{"formula": "alpha-AlLiO2", "sg": "R-3m", "xc": "PBE+D3", "remark": "doubtful: it includes the strain energy of another functional's geometry", "E_f [eV per atom]": -2.9, "measured": "AlLiO2 (phase not stated): formation enthalpy -1188.7 kJ/mol (298 K)"}
{"formula": "HfZrSe4", "sg": "C2/m", "case": "-3% uniaxial strain along [100]", "xc": "PBE+D3(BJ)", "longest Se bond length in the first coordination shell [Å]": 2.683, "mean ε_trans [%]": 0.676}
{"formula": "hexagonal K3Sb", "xc": "SevenNet-l3i5 (machine-learned potential)", "lowest zone-centre optic mode frequency (negative when imaginary) [1/cm]": 30.94}
{"formula": "NbO2", "sg": "I41/amd", "case": "-1.5% biaxial strain in the (110) plane", "xc": "SCAN", "D(E) averaged from about 0.2 eV below to about 0.2 eV above E_F [states/eV per atom]": 0.229}
{"formula": "VWS2Se2", "case": "freestanding sheet, fixed WMoS2Se2 cell", "xc": "PBE", "mean NN distance [Å]": 2.422, "distance between the outermost atomic planes [Å]": 3.396, "V-site bond length averaged over the 6 nearest neighbours [Å]": 2.432}
{"formula": "TiCdPAs", "sg": "R3m", "case": "+2% equibiaxial strain in (0001), other strain components zero", "xc": "PET-MAD-S 1.6 (machine-learned potential)", "lowest zone-centre optic mode frequency (negative when imaginary) [1/cm]": 56.23}
{"formula": "hexagonal InGaO3", "sg": "P63/mmc", "xc": "PBE", "atomic volume [Å³/atom]": 12, "measured": "volume 11.42 Å³/atom (diffraction)"}
{"formula": "L10 AuCu", "xc": "PET-MAD-S 1.6 (machine-learned potential)", "remark": "without LO-TO splitting", "highest optical phonon frequency at Γ [1/cm]": 184}
{"formula": "BaPbHf2O6", "sg": "P4/mmm", "xc": "PBEsol", "remark": "doubtful", "electron band mass [m₀]": 0.83}
{"formula": "HAlO2", "case": "freestanding sheet, uniaxial strain of +2.4% in the sheet plane, transverse to the shortest primitive vector", "xc": "PBEsol", "lattice constant a [Å]": 2.876, "b-axis length [Å]": 3.763, "distance between the outermost atomic planes [Å]": 5.258, "longest O bond length in the first coordination shell [Å]": 1.956, "lateral strain ε_lat (in-plane) [%]": -0.493}
{"formula": "4H-SiC", "sg": "P6_3mc", "case": "under an applied pressure of 6 GPa", "xc": "PBEsol", "remark": "without LO-TO splitting", "highest optical phonon frequency at Γ [1/cm]": 935, "measured": "SiC (3C (zinc blende), F-43m) at ambient pressure: highest zone-centre phonon 797.5 cm⁻¹ (292 K, FTIR reflectance)"}
{"formula": "AlSc2N3", "sg": "P-3m1", "case": "uniaxial strain ∥ [1-100]: +2%", "xc": "PBEsol", "lattice constant a [Å]": 3.120, "lattice parameter c [Å]": 7.465, "density ρ [g/cm^3]": 4.246, "mean NN distance [Å]": 2.148, "shortest Sc–neighbor distance in the first coordination shell [Å]": 2.204, "longest Sc bond length in the first coordination shell [Å]": 2.235}
{"formula": "c-Na3PS4", "xc": "PBE", "orientationally averaged electronic relative permittivity ε_r,∞": 4.288, "static refractive index n(0) averaged over directions": 2.071, "refractive index difference n_e − n_o": 0.000}
{"formula": "SnGeO4", "sg": "P2_1/c", "case": "under biaxial strain of -1.6% in the (001) plane", "xc": "PBE+D3(BJ)", "calculated min. direct gap [eV]": 1.308}
{"formula": "anti-K2NiF4-type Sr4Sb2O", "case": "fixed Sr4Bi2O cell", "xc": "r²SCAN", "remark": "without LO-TO splitting", "highest optical phonon frequency at Γ [1/cm]": 284}
{"formula": "VHfN2", "sg": "P-6m2", "xc": "PBEsol", "atomic volume [Å³/atom]": 10}
{"formula": "Ge5Si3", "sg": "P3m1", "case": "+0.5% biaxial strain in the (0001) plane", "xc": "Tersoff (force field)", "lowest zone-centre optic mode frequency (negative when imaginary) [1/cm]": 78.66}
{"formula": "rutile SnO2", "sg": "P4_2/mnm", "case": "uniaxial strain ∥ [001]: +2%", "xc": "PBEsol", "lowest zone-centre optic mode frequency (negative when imaginary) [1/cm]": 108.3}
{"formula": "Cd2RhMn", "sg": "Fm-3m", "case": "under an applied pressure of 1.5 GPa", "xc": "PBE", "D(E) averaged from about 0.2 eV below to about 0.2 eV above E_F [states/eV per atom]": 0.640, "avg. Fermi velocity v_F [10⁵ m/s]": 4.547, "spin polarization around the Fermi energy [%]": -28.63, "highest spin magnetic moment among all atomic sites [Bohr magnetons]": 3.704}
{"formula": "Th3Si2", "sg": "P4/mbm", "case": "under biaxial strain of -1% in the (100) plane", "xc": "r²SCAN", "lattice parameter c [Å]": 4.127, "density ρ [g/cm^3]": 9.841, "mean NN distance [Å]": 2.859, "shortest Th–neighbor distance in the first coordination shell [Å]": 3.087, "longest Th bond length in the first coordination shell [Å]": 3.556, "strain along the (100) plane normal [%]": 0.693, "measured": "unstrained Th3Si2 (D5a, P4/mbm): density 9.8 g/cm³ (calculated from lattice constants, X-ray); unstrained Th3Si2 (P4/mbm): a = 7.835, c = 4.154 Å (diffraction)"}
{"formula": "Rb5Cl3Br2", "sg": "Immm", "xc": "PET-OMat-S (machine-learned potential)", "incompressibility [GPa]": 13}
{"formula": "AuLiO", "sg": "Fddd", "xc": "r²SCAN", "atomic volume [Å³/atom]": 13}
{"formula": "Pb2OS", "sg": "P-4m2", "xc": "HSE06@PBE", "calculated energy band gap [eV]": 0.9}
{"formula": "Zr2GeSiO8", "sg": "I-4", "xc": "PBEsol", "E_f [eV per atom]": -2.9}